Zr4AuCu [Cmmm]
functional: r2SCAN+rVV10
mean atomic volume: 20.1 A^3/atom

ordered Mg0.5Cd0.5S0.5Se0.5 [Pmm2], +1.6% equibiaxial strain in (010)
functional: PET-MAD-S 1.6+D3(BJ) (machine-learned potential)
κ_l,avg (300 K): 9.610 W/(m K)
average κ_L at 300 K (isotopically pure): 10.03 W/(m K)

CsRbAuBr [F-43m]
functional: PBEsol
remark: without LO-TO splitting
highest-frequency Γ mode without LO–TO splitting: 74 cm⁻¹

ordered Sn0.4Ge0.2Si0.4 [R-3m]
functional: GFN1-xTB (tight binding)
mean atomic volume: 26.2 A^3/atom

ordered Ba0.5Sr0.5Pb2Te3 [C2/m], uniaxially strained by -3.6% along [010], zero transverse strain
functional: PBEsol
remark: doubtful
average high-frequency dielectric constant: 16.25
isotropically averaged refractive index n(λ → ∞): 4.032

MoNiGa [I4mm]
functional: MACE-MPA-0 (machine-learned potential)
frequency of the lowest Γ-point optical mode (negative values denote imaginary frequencies): 123.5 cm⁻¹

ordered Cd0.25Hg0.25Zn0.5S [R3m]
functional: r2SCAN
remark: doubtful
κ_l,avg (300 K): 1.641 W/(m K)
κ_ph ∥ c at 300 K: 0.736 W/(m K)
average κ_L at 300 K (isotopically pure): 1.668 W/(m K)

magnesium germanium nitride [R-3m], -3% equibiaxial strain in (10-10)
functional: TASK
calculated VBM–CBM gap: 3.82 eV
experiment: MgGeN2 (Pna21): band gap 4.28 eV (film, optical transmittance)

h-BN [P63/mmc], +4.5% shear strain between [1-100] and [0001]
functional: rev-vdW-DF2
frequency of the lowest Γ-point optical mode (negative values denote imaginary frequencies): 90.43 cm⁻¹

SnC2N4 [Pn-3m]
functional: DD-r2SCANH
calculated smallest valence-to-conduction band gap at the same k-point: 7.766 eV

half-Heusler CoNbSb [F-43m], on the lattice of CoZnSb
functional: r2SCAN
remark: doubtful: the cells may be in different spin or electronic states, so their differences needn't come from the stated change
total magnetic moment per atom: 0.32 Bohr magnetons per atom

MgSiO3 [C2/m]
functional: HSE06
calculated VBM–CBM gap: 6.58 eV
experiment: MgSiO3 (enstatite, Pbca): band gap 8.8 eV (300 K, normal-incidence specular reflectance)

Ba3Hf2ZrO9 [Cmmm]
functional: PBEsol
θ_D from the mean sound velocity: 496.8 K

β-zinc molybdate, +3% uniaxial deformation along [001]
functional: HSE06
calculated smallest valence-to-conduction band gap at the same k-point: 3.720 eV
E_strained − E_unstrained: 5.767 meV/atom
stress along the uniaxial loading direction (positive for tension): 5.559 GPa
experiment: ZnMoO4 (P2/c): optical gap 3.17 eV (at an unstated temperature, by optical absorption, on a powder of microcrystals)

ZrCdNAs [R-3m], on the lattice of ThCdNAs
functional: PBEsol+SOC
D(E) averaged from about 0.2 eV below to about 0.2 eV above E_F: 0.157 states/eV per atom

HgMn3STe3 [Amm2]
functional: MACE-MPA-0 (machine-learned potential)
remark: not the ground state
mean atomic volume: 31.3 A^3/atom

GaAl2N3 [Imm2]
functional: r2SCAN+D3(BJ)
frequency of the lowest Γ-point optical mode (negative values denote imaginary frequencies): 220.6 cm⁻¹
average high-frequency dielectric constant: 4.609
isotropically averaged refractive index n(λ → ∞): 2.147
experiment: GaAl2N3 (alloy, P63mc): refractive index 2.211 (film, along c, prism coupling at 632.8 nm)

rhombohedral perovskite potassium niobate, +1% uniaxial deformation along [1-100]
functional: vdW-DF2
remark: doubtful: the cells may differ in a second way, such as a distortion that only some of them made, so their differences needn't come from the stated change
calculated VBM–CBM gap: 2.14 eV

PdAgZn [I4mm]
functional: HSE06
remark: doubtful: it relaxed to a cell whose proportions differ from the given one's by over 8%
heat of formation: -0.36 eV/atom

TlGaSSe [P63mc], +2.4% equibiaxial strain in (0001)
functional: rVV10
E_strained − E_unstrained: 6.603 meV/atom
mean biaxial stress (tension positive): 1.549 GPa

ordered NbSe0.75S0.25 [P-6m2]
functional: r2SCAN
mass density: 7.625 g/cm3
average nearest-neighbor distance: 2.551 Å
unit-cell parameter a: 6.828 Å
length of lattice vector c: 3.455 Å
average distance from S to its 6 nearest neighbors: 2.462 Å
average distance from Se to its 6 nearest neighbors: 2.681 Å

LuCuSi [P63mc], +3% equibiaxial strain in (0001)
functional: LDA
mean atomic volume: 16.7 A^3/atom
experiment: unstrained LuCuSi (P63/mmc): volume 17.33 Å³/atom (diffraction)

La4SnSe3 [I4/mmm], +0.8% uniaxial deformation along [100]
functional: r2SCAN
remark: without LO-TO splitting
highest-frequency Γ mode without LO–TO splitting: 172 cm⁻¹

CdSc2SeTe3 [P1]
functional: LDA
polycrystalline transverse sound velocity: 1.287 km/s
θ_D from the mean sound velocity: 135.4 K

aluminum nitride [P63/mmc]
functional: HSE06
mean atomic volume: 8.4 A^3/atom
experiment: AlN (P63mc): volume 10.43 Å³/atom (diffraction)

Zr3PtSe8 [P-3m1]
functional: r2SCAN+D3(BJ)
remark: without LO-TO splitting
highest-frequency Γ mode without LO–TO splitting: 269 cm⁻¹

ordered Mo2Si0.5Ge0.5 [I422]
functional: r2SCAN
D(E) averaged from about 0.4 eV below to about 0.4 eV above E_F: 0.746 states/eV per atom
maximum phonon frequency at Γ (simulation cell): 429.8 cm⁻¹
E_mix (ref. Mo2Si and Mo2Ge, both I4/mcm): 14.06 meV/atom

Cu2InGaS4 [I-42m]
functional: PBEsol
Hill shear modulus: 31.50 GPa
E_VRH: 83.82 GPa
elastic stiffness coefficient c11: 108.4 GPa
elastic stiffness coefficient c12: 72.19 GPa
elastic stiffness coefficient c13: 68.48 GPa

HfZnIn2 [P4/mmm]
functional: r2SCAN
remark: without LO-TO splitting
highest-frequency Γ mode without LO–TO splitting: 178 cm⁻¹

SrGe2Br3Cl3 [Cm]
functional: r2SCAN+rVV10
mean atomic volume: 29.0 A^3/atom

Nb3Mo3Al2 [R32]
functional: PBEsol+DMFT
largest screened d-shell local moment in the paramagnetic phase: 0.121 μB
maximum equal-time d-shell moment: 1.769 μB
effective mass enhancement: 1.119

orthorhombic indium vanadate, -0.75% equibiaxial strain in (100)
functional: PBEsol
remark: without LO-TO splitting
highest-frequency Γ mode without LO–TO splitting: 930 cm⁻¹
experiment: unstrained InVO4 (Cmcm): highest zone-centre phonon 918 cm⁻¹ (Raman)